Computed values

Within r²SCANh, trigonal SrGaGeH in P3m1, no. 156 is found to have an average volume per atom of 19.1 Å3/atom.

Within DFT-PBE, orthorhombic TaMn2B4 in Immm, no. 71 is found to have an average volume per atom of 8.8 Å3/atom.

monoclinic Ag2TiF7 in P2_1, no. 4 was studied in r²SCAN+U, where its average volume per atom equals 14.0 Å3/atom.

Within r²SCAN+U, MnP2O6 in C2/c is found to have an average volume per atom of 12.1 Å3/atom.

Within r²SCAN+rVV10, orthorhombic ThMn2BiN in Cmcm, no. 63 is found to have an average volume per atom of 20.4 Å3/atom.

OsBe2 in P63/mmc was studied in DFT-PBE, where its average volume per atom equals 9.7 Å3/atom.

orthorhombic LaRuRh2Ge2 in Cmmm, no. 65 was studied in DFT-r2SCAN, where its average volume per atom equals 17.5 Å3/atom.

Li2BeSiO4 in I-4 was studied in DFT-r2SCAN, where its average volume per atom equals 8.8 Å3/atom. In experiments on Li2BeSiO4 (Pc), the volume is 8.88 Å³/atom (diffraction).